{"formula": "L10 NiFe", "case": "transition: Curie", "xc": "PBE linear response, Monte Carlo", "Curie temperature by linear response [K]": 1125, "measured": "Fe0.5Ni0.5 (alloy, γ (disordered fcc), Fm-3m): Curie temperature = 790 K"}
{"formula": "Ni3CuO4", "sg": "I4/mmm, #139", "xc": "r²SCAN", "formation energy [eV per atom]": -1.01}
{"formula": "Mg4RhAu", "sg": "I4/mcm", "xc": "GGA-PBE", "formation energy [eV per atom]": -0.43}
{"formula": "ZnLi2SiS4", "sg": "I-4, #82", "xc": "r2SCAN+rVV10", "formation energy [eV per atom]": -1.17}
{"formula": "MoF3", "sg": "Cmmm, #65", "xc": "HSE06", "net magnetic moment [μB per atom]": 0.00}
{"formula": "batisite (Ti2BaNa2Si4O14)", "sg": "Ima2, #46", "xc": "r²SCAN", "volume [Å³ per atom]": 12.8, "measured": "volume = 12.68 Å³/atom (diffraction)"}
{"formula": "Sn4In2Mn6Li", "sg": "Amm2, #38", "xc": "r²SCAN", "formation energy [eV per atom]": -0.09}
{"formula": "Mn6RuOs", "sg": "R-3m", "xc": "r²SCAN", "density [g/cm³]": 9.21, "cohesive energy [eV/atom]": 4.30, "states at Fermi level [per eV per atom]": 0.59}
{"formula": "AlP3O9", "sg": "P21/c, #14", "xc": "r²SCAN", "electronic permittivity": 2.05}
{"formula": "SnCaLi2S4", "sg": "I-42m, #121", "xc": "r2SCAN+rVV10", "density [g/cm³]": 2.97, "energy above competing phases [meV/atom]": 46, "cohesive energy [eV/atom]": 4.03}
{"formula": "RaZnBi2", "sg": "I4/mmm", "xc": "HSE06", "calculated band gap [eV]": 0.00}
{"formula": "Li2MnCl4", "sg": "Imma", "xc": "HSE06", "narrowing of the HSE06 gap on aligning the spins [eV]": 0.72, "HSE06 gap with parallel spins [eV]": 4.79}
{"formula": "Nb7BaO9", "sg": "P4/mmm, #123", "xc": "GGA-PBE", "net magnetic moment [μB per atom]": 0.00}
{"formula": "AuCs2SbBr6", "sg": "Fm-3m, #225", "xc": "r2SCAN+rVV10", "volume [Å³ per atom]": 34.3}
{"formula": "RbCN", "sg": "R3m, #160", "xc": "r²SCAN", "formation energy [eV per atom]": -0.36, "measured": "RbCN (Fm-3m): formation enthalpy = -117 kJ/mol (298.15 K)"}
{"formula": "Mn2SbF7", "sg": "Cm", "xc": "r2SCAN+rVV10", "largest atomic moment [μB]": 4.25, "magnetisation [T]": 0.00, "lead of parallel spins over the best other order [meV per magnetic atom]": -26}